Computed values

Q: What does DFT-PBE give for Cu_Pt^0 in PtCuAl3 (No. 156) (30 atoms per supercell)?
A: The average outward displacement of the defect's nearest neighbors is -0.022 Å and the maximum host-atom displacement is 0.047 Å.

Q: What does rSCAN give for CuI (No. 156)?
A: The theoretical direct band gap is 2.023 eV.
Experiment gives CuI (F-43m) a band gap of 2.95 eV.

Task: estimate the rVV10 result for Re_Mo in WMoS3Se (No. 156) (1 out of 4).
Answer: theoretical largest energy gap near the Fermi level 0.450 eV and theoretical occupied-unoccupied gap 0.000 eV

Task: estimate the DFT-PBE result for Cl substituting for O (site 2 of 2) in CaCo4O8 (R-3m) (1 in 16).
Answer: largest single-site spin moment (m_max) 0.405 Bohr magnetons

Q: What does HSE06@PBE give for Li6ZnO4 (P42/nmc)?
A: The theoretical largest energy gap near the Fermi level is 5.303 eV and the theoretical occupied-unoccupied gap is 5.303 eV.

Q: What does DFT-PBEsol give for Sc3Al2InN6 (No. 8)?
A: The volume per atom is 10.5 Å3/atom.

Q: What does DFT-PBEsol give for MnP-type NiSi(001) surface (No. 62) (5.5 Å thick film)?
A: The surface energy γ is 2.09 J m-2.

Task: estimate the rev-vdW-DF2 result for PbSn2O3 (No. 11).
Answer: theoretical direct band gap 1.855 eV